Calculations on ScCuBaSe$_3$ (space group No. 63) with DFT-HSE06 yield an atomic volume of 24.1 Å³/atom.

Calculations on zinc-blende ZnTe with r2SCAN+rVV10 yield an atomic volume of 28.1 Å³/atom. Experiment gives it a volume of 28.22 Å³/atom (diffraction).

With DFT-r2SCAN, we obtain for NaScSi2O6 (space group C2/c) an atomic volume of 11.4 Å³/atom. In the lab, it shows a volume of 11.38 Å³/atom (diffraction).

With r2SCAN+U, we obtain for Mo$_3$P$_4$O$_{14}$ (space group No. 1) an atomic volume of 13.1 Å³/atom.

Calculations on Ni$_4$MgCa (space group No. 216) with DFT-r2SCAN yield an atomic volume of 14.0 Å³/atom.

With DFT-r2SCAN, we obtain for NiPt6Zn2 (space group I4/mmm) an atomic volume of 14.3 Å³/atom.

Calculations on BiRh$_2$Sb (space group No. 11) with r2SCAN+D4 yield an atomic volume of 19.9 Å³/atom.

With DFT-r2SCAN, we obtain for AgLu$_7$Ge$_4$O$_{20}$ (space group No. 1) an atomic volume of 13.9 Å³/atom.

Calculations on AlNi$_7$P (space group No. 47) with DFT (LDA) yield an atomic volume of 10.6 Å³/atom.

Calculations on Nb$_2$Hf$_2$Ge$_2$C$_3$ (space group No. 166) with DFT-r2SCAN yield an atomic volume of 14.2 Å³/atom.

Calculations on Cr$_3$Al$_7$Te$_{14}$ (space group No. 147) with r2SCAN+rVV10 yield an atomic volume of 30.4 Å³/atom.

Calculations on Pt$_2$PdLa$_2$Ba (space group No. 62) with r2SCAN+rVV10 yield an atomic volume of 26.2 Å³/atom.

With DFT-r2SCAN, we obtain for Th$_2$Al$_{16}$Cu$_{12}$TlNaO$_{48}$ (space group No. 65) an atomic volume of 9.1 Å³/atom.

Calculations on WNbO$_5$ (space group No. 10) with r2SCAN+U yield an atomic volume of 13.6 Å³/atom.

With DFT-r2SCAN, we obtain for Ta$_3$N$_2$ (space group No. 167) an atomic volume of 12.3 Å³/atom.

With r2SCAN+rVV10, we obtain for GeSe (space group R-3m) an atomic volume of 23.7 Å³/atom. Measurements on GeSe (Pnma) find a volume of 22.91 Å³/atom (diffraction).

Calculations on TaOBr$_3$ (space group No. 136) with r2SCAN+rVV10 yield an atomic volume of 25.8 Å³/atom.

Calculations on Cs8BaNi5Te10 (space group Cm) with r2SCAN+rVV10 yield an atomic volume of 35.7 Å³/atom.

Calculations on CuBiF$_8$ (space group No. 12) with HSE06+D3 yield an atomic volume of 13.7 Å³/atom.

With DFT-r2SCAN, we obtain for Ba3Nb32VO56 (space group P1) an atomic volume of 12.5 Å³/atom.

With DFT-r2SCAN, we obtain for Ga$_2$Sr$_3$Ba$_3$N$_6$ (space group No. 174) an atomic volume of 21.2 Å³/atom.

With DFT-r2SCAN, we obtain for Pb7Cr8PoO32 (space group P1) an atomic volume of 14.5 Å³/atom.

With r2SCAN+rVV10, we obtain for AlCsTe$_2$ (space group No. 15) an atomic volume of 40.0 Å³/atom.

With r2SCAN+rVV10, we obtain for Ga$_2$GeSiSe$_2$ (space group No. 166) an atomic volume of 23.6 Å³/atom.